Computed values

SnHf2MoS8 (P3m1) by PBE+D3(BJ) -> formation energy per atom -1.1 eV per atom
h-boron nitride (P6₃/mmc), uniaxial strain ε = -1% along [1-100] by GFN1-xTB (tight binding) (remark: without LO-TO splitting) -> top zone-centre optical mode 1284 cm⁻¹; vs experiment: unstrained BN (hexagonal, AA' stacking, P63/mmc): highest zone-centre phonon = 1366 cm⁻¹ (Raman spectroscopy)
WVS3Se (P3m1) by PBE+D3(BJ) -> unit cell dimension a 3.182 Å, unit cell dimension c 11.97 Å, mass per unit volume 6.483 g/cm3, avg. NN distance r_NN 2.397 Å
cubic potassium hexachlorotantalate(IV) (Fm-3m), uniaxial strain ε = +3% along [110] by DFT (PBEsol) -> N(E) within ~0.2 eV of E_F 0.790 states/eV per atom, E(ε) − E(0) 0.939 meV atom⁻¹, uniaxial stress (tension positive) 0.549 GPa